{"formula": "CaCd3", "sg": "Pm-3m", "xc": "PBE", "remark": "doubtful", "average Fermi velocity [10⁵ m/s]": 8.026}
{"formula": "ordered Sn0.1Ge0.9", "sg": "R3m, rhombohedral", "case": "neutral antisite tin on the germanium sublattice (site 3 of 9), simulation box of 30 atoms", "xc": "PBEsol", "mean outward relaxation of the nearest neighbours around the defect [Å]": 0.129, "largest displacement of a host atom [Å]": 0.132}
{"formula": "Bi4SSeTe4", "sg": "C2/m, monoclinic", "case": "ultrathin sheet, 1L", "xc": "PBE+D3(BJ)", "cleavage energy [J m-2]": 0.4}
{"formula": "Sn2AsI", "sg": "R-3m, rhombohedral", "case": "(11-20)-oriented surface, 8.5 Å slab", "xc": "RPBE", "remark": "doubtful: it includes the strain energy of another functional's geometry", "surface energy [J m-2]": 0.2}
{"formula": "Sb2O3", "sg": "Pccn", "measured": "formation enthalpy = -708.7 kJ/mol (298 K, assessed thermochemical value)", "xc": "MACE-MPA-0+D3(BJ) (machine-learned potential)", "ΔE_f [eV per atom]": -1.5}
{"formula": "BiSb5Se3Te6", "sg": "Cm, monoclinic", "xc": "PET-OMat-S+D3(BJ) (machine-learned potential)", "ΔE_f [eV per atom]": -0.2}
{"formula": "Fe6Sn2GeSi3", "sg": "P-6m2, hexagonal", "xc": "LDA", "density of states within about 0.4 eV of the Fermi energy [states/eV per atom]": 0.922, "spin polarization P close to the Fermi level [%]": -58.53, "maximum site-projected spin moment [Bohr magnetons]": 1.161}
{"formula": "NiBr2", "case": "sheet", "xc": "r²SCAN", "lattice parameter along the a axis [Å]": 3.665, "vertical distance between the top and bottom atoms [Å]": 2.835}
{"formula": "indium gallium oxide InGaO3", "sg": "R-3, rhombohedral", "case": "(0001)-oriented surface, 14.1 Å slab", "xc": "SevenNet-0+D3(BJ) (machine-learned potential)", "surface energy [J m-2]": 1.3}
{"formula": "NaLiGaH2", "sg": "I4mm", "case": "Zn substituting for Ga, 1 in 5", "xc": "LDA", "substitution energy E_sub [eV]": 0.5}
{"formula": "Al5N3As2", "sg": "I-4m2, tetragonal", "case": "(100)-oriented surface, 7.1 Å slab", "xc": "PBE", "avg. NN distance r_NN [Å]": 2.034, "vertical distance between the film's topmost and bottommost nuclei [Å]": 6.643, "minimum distance between any two atoms [Å]": 1.872}
{"formula": "ordered Ga0.75Al0.25As", "sg": "P3m1, trigonal", "case": "mercury incorporated on the aluminum sublattice, 1-in-4 replacement", "xc": "PBEsol+D3(BJ)", "calculated E_gap (HOMO-LUMO) [eV]": 0.000}
{"formula": "lithium metaborate", "sg": "P2_1/c, monoclinic", "case": "(010)-oriented surface, 10.9 Å slab", "xc": "LAK", "VBM depth below vacuum [eV]": 6.8}
{"formula": "barium monosilicide", "sg": "Cmcm, orthorhombic", "case": "(001)-oriented surface, 6.2 Å slab", "xc": "MACE-MPA-0 (machine-learned potential)", "surface energy [J m-2]": 0.5}
{"formula": "2H-aluminium phosphide", "case": "(11-20)-oriented surface, 5.8 Å slab", "measured": "bulk AlP (F-43m): smallest direct gap = 3.6 eV (298 K, at zone centre)", "xc": "PBE0@PBE", "calculated smallest valence-to-conduction band gap at the same k-point [eV]": 2.947}
{"formula": "tetragonal yttrium oxychloride", "sg": "P4/nmm, tetragonal", "case": "(100)-oriented surface, 3.9 Å slab", "xc": "MACE-MPA-0 (machine-learned potential)", "surface energy [J m-2]": 0.3}
{"formula": "intermetallic LaY", "sg": "P3m1, trigonal", "case": "potassium incorporated on the lanthanum sublattice (site 1 of 2), 12.5% K-doped", "xc": "rSCAN", "density of states within about 0.4 eV of the Fermi energy [states/eV per atom]": 1.490}
{"formula": "strontium silver arsenide SrAg2As2", "sg": "P4/nmm, tetragonal", "xc": "PBEsol", "lattice parameter along the a axis [Å]": 4.383, "c-axis length [Å]": 11.20, "calculated density [g/cm3]": 6.996, "avg. NN distance r_NN [Å]": 2.744, "minimum distance between any two atoms [Å]": 2.533}
{"formula": "scandium aluminum indium oxide ScAlIn2O6", "sg": "R3, rhombohedral", "xc": "MACE-MPA-0 (machine-learned potential)", "C44 [GPa]": 75.04, "ω_max(Γ) of the simulation cell [1/cm]": 616.5, "alloy formation enthalpy from the R3 parent compounds ScIn3O6 and ScAl3O6 [meV per atom]": 30.91, "ν_H": 0.302, "polycrystalline longitudinal sound velocity [km s⁻¹]": 6.944, "transverse elastic wave velocity in the polycrystal [km s⁻¹]": 3.697}
{"formula": "intermetallic Ti2AuCu", "sg": "P4mm, tetragonal", "case": "(110)-oriented surface, 4.5 Å slab", "xc": "PBEsol", "density of states within about 0.2 eV of the Fermi energy [states/eV per atom]": 1.191}
{"formula": "ordered GaSe0.5S0.5", "case": "ultrathin sheet", "xc": "revTPSS", "CBM depth below vacuum [eV]": 3.6}
{"formula": "ordered Mg0.5Zn0.5O", "sg": "P3m1, trigonal", "case": "(11-20)-oriented surface, 6.5 Å slab", "xc": "PBE", "CBM depth below vacuum [eV]": 3.1}
{"formula": "iron nickel boride FeNiB2", "sg": "Pmn2_1, orthorhombic", "xc": "PET-OMAD-S (machine-learned potential)", "cell volume per atom [Å3/atom]": 8}
{"formula": "cobalt aluminide", "sg": "R-3m, rhombohedral", "case": "(11-20)-oriented surface, 8.1 Å slab", "xc": "PBE", "surface energy [J m-2]": 1.8}